Computed values

Compound, Space group, Case, experiment, Method, Volume [Å3/atom]
Co2Sb2PS, Pm, -, -, PET-OMat-S (machine-learned potential), 17.0
ordered PbHf0.5Ti0.5N2, Pmc21, superlattice period 2 + 2, -, GGA-PBEsol, 16.7
Zr2TaTiSi4, Pm, superlattice period 2 + 2, -, GGA-PBEsol, 16.1
ordered Ga0.5Al0.5As0.5P0.5, Pmm2, superlattice period 3 + 3, -, GFN1-xTB (tight binding), 22.3
4H-ZnS, P63mc, -, "volume 19.81 Å³/atom (4-layer polytype, diffraction)", PET-OMAD-S (machine-learned potential), 19.2
Y2TaNbO8, P-4m2, 1 + 1 superlattice, -, GGA-PBE, 15.0
Nb6InPt, P-4m2, superlattice period 2 + 2, -, GGA-PBEsol, 17.5
ordered HgSe0.5Te0.5, P3m1, -, -, GGA-PBE, 33.9
CuAu-ordered GaP0.5As0.5, -, -, -, GGA-PBEsol, 21.3
Sr2TiRuO6, P4/mmm, -, -, SevenNet-0 (machine-learned potential), 12.4
ordered In0.5Al0.5As0.5P0.5, Pmm2, -, -, GGA-PBEsol, 24.0
HfTiBC, Pmc21, superlattice period 1 + 1, -, GGA-PBE, 11.3